{"compound": "PtCu3", "space_group": "Pm-3m", "system": "+3% uniaxial strain along [110]", "method": "HSE06", "atomic volume [Å³ per atom]": 12.9}
{"compound": "AuS2Cl", "space_group": "C222_1", "method": "rev-vdW-DF2", "atomic volume [Å³ per atom]": 24.5}
{"compound": "Mo5Mn3", "space_group": "P4/mmm", "method": "PET-OMat-S (machine-learned potential)", "atomic volume [Å³ per atom]": 14.1}
{"compound": "ZrNbPt12Sb2", "space_group": "I4/mmm", "method": "PET-OMat-S (machine-learned potential)", "atomic volume [Å³ per atom]": 16.7}
{"compound": "SO2", "space_group": "Aea2", "system": "-0.8% uniaxial strain along [100]", "method": "HSE06+D3", "remark": "doubtful: two programs disagree under rev-vdW-DF2", "atomic volume [Å³ per atom]": 18.9, "observed": "unstrained SO2 (Aea2): volume 18.45 Å³/atom (143 K, diffraction)"}
{"compound": "arsenous chloride", "space_group": "R-3", "method": "r2SCAN+D3(BJ)", "atomic volume [Å³ per atom]": 29.9}
{"compound": "Hf2Zr3N4", "space_group": "P-3m1", "system": "at 6 GPa", "method": "PBEsol", "atomic volume [Å³ per atom]": 12.6}
{"compound": "MgBeSe2", "space_group": "P3m1", "method": "PET-MAD-S 1.6 (machine-learned potential)", "atomic volume [Å³ per atom]": 21.6}
{"compound": "NbRhAl5", "space_group": "P4/mmm", "method": "PBEsol", "atomic volume [Å³ per atom]": 16.0}
{"compound": "C5H3BrN2Te2", "space_group": "P1", "system": "at 4 GPa", "method": "r2SCAN+D3(BJ)-ATM", "atomic volume [Å³ per atom]": 13.8}
{"compound": "AgTePSe", "space_group": "R3m", "method": "r²SCAN", "atomic volume [Å³ per atom]": 27.6}
{"compound": "TaTcIrAl", "space_group": "P-43m", "method": "PET-MAD-S 1.6 (machine-learned potential)", "atomic volume [Å³ per atom]": 14.9}
{"compound": "Cd3Zn3S2Te4", "space_group": "Pm", "method": "PET-OMat-S+D3(BJ) (machine-learned potential)", "atomic volume [Å³ per atom]": 28.1}
{"compound": "ZnPbTi4N2", "space_group": "P-6m2", "system": "+0.8% biaxial strain in the (0001) plane", "method": "r²SCAN", "atomic volume [Å³ per atom]": 14.2}
{"compound": "La4N2O3", "space_group": "C2/m", "method": "HSE06", "atomic volume [Å³ per atom]": 19.2}
{"compound": "Co4Ni2Pd3", "space_group": "Immm", "method": "PBEsol", "atomic volume [Å³ per atom]": 12.0}
{"compound": "Pb2HgS2Cl2", "space_group": "C2/m", "system": "+2% biaxial strain in the (001) plane", "method": "PBEsol", "remark": "doubtful: it relaxed to a cell whose proportions differ from the given one's by over 8%", "atomic volume [Å³ per atom]": 29.1}
{"compound": "Si3Sb4", "space_group": "C2/m", "system": "at 7.5 GPa", "method": "PBEsol", "atomic volume [Å³ per atom]": 20.2}
{"compound": "magnesium dicarbide", "space_group": "P4_2/mnm", "system": "-0.75% biaxial strain in the (110) plane", "method": "HSE06", "atomic volume [Å³ per atom]": 12.5}
{"compound": "Pt6AgAu", "space_group": "P4/mmm", "system": "+1.5% biaxial strain in the (001) plane", "method": "PET-OMat-S (machine-learned potential)", "atomic volume [Å³ per atom]": 16.2}
{"compound": "Sc2CuInO5", "space_group": "P3m1", "method": "r2SCAN+rVV10", "atomic volume [Å³ per atom]": 12.1}
{"compound": "Hf4Pt4Zn3Cd", "space_group": "P-1", "system": "-1.2% biaxial strain in the (010) plane", "method": "PBEsol", "atomic volume [Å³ per atom]": 16.9}
{"compound": "Ba2CdSe2F2", "space_group": "P-4m2", "method": "HSE06", "atomic volume [Å³ per atom]": 25.2}
{"compound": "MoRh2Al3", "space_group": "P4/mmm", "method": "r²SCAN", "atomic volume [Å³ per atom]": 13.8}
{"compound": "Cr2Ru", "space_group": "Fd-3m", "system": "at 3 GPa", "method": "r²SCAN", "atomic volume [Å³ per atom]": 11.9}
{"compound": "C6H8Br4Hg2N2", "space_group": "P-1", "method": "PET-MAD-S 1.6+D3(BJ) (machine-learned potential)", "atomic volume [Å³ per atom]": 15.2, "observed": "volume 15.39 Å³/atom (100 K, diffraction)"}
{"compound": "ordered W0.25Mo0.75", "space_group": "P2/m", "system": "+1.5% uniaxial strain along [001]", "method": "PET-OMat-S (machine-learned potential)", "atomic volume [Å³ per atom]": 16.0}
{"compound": "K2CdGe", "space_group": "Cmcm", "system": "at 3 GPa", "method": "r²SCAN", "atomic volume [Å³ per atom]": 29.6}
{"compound": "Mo3Si4Ge2", "space_group": "C2", "method": "PET-OMAD-S (machine-learned potential)", "atomic volume [Å³ per atom]": 13.7}
{"compound": "Ru3Ga2B2", "space_group": "Cmmm", "method": "PBEsol", "atomic volume [Å³ per atom]": 11.2}
{"compound": "K2CuAgHf2S6", "space_group": "Amm2", "method": "rev-vdW-DF2", "atomic volume [Å³ per atom]": 21.6}
{"compound": "36H-carborundum", "method": "PET-MAD-S 1.6+D3(BJ) (machine-learned potential)", "atomic volume [Å³ per atom]": 10.2, "observed": "volume 10.33 Å³/atom (diffraction)"}